ZrFe4Si2 (P42/mnm): calculated and measured properties

### Lattice constant a
| source | value | notes |
|---|---|---|
| DFT (PBEsol) | 6.841 Å | calculated |
| DFT (PBE) | 6.905 Å | calculated |
| r2SCAN meta-GGA | 7.014 Å | calculated |
| expt. | 7.004 Å | X-ray diffraction |
| expt. | 6.992 Å | tetragonal ZrFe4Si2-type, powder x-ray diffraction |

### Lattice constant c
| source | value | notes |
|---|---|---|
| DFT (PBEsol) | 3.662 Å | calculated |
| DFT (PBE) | 3.725 Å | calculated |
| r2SCAN meta-GGA | 3.793 Å | calculated |
| expt. | 3.755 Å | tetragonal ZrFe4Si2-type, powder x-ray diffraction |
| expt. | 3.755 Å | X-ray diffraction |

### Density
| source | value | notes |
|---|---|---|
| r2SCAN meta-GGA | 6.601 g/cm³ | calculated |
| DFT (PBEsol) | 7.182 g/cm³ | calculated |
| expt. | 6.63 g/cm³ | - |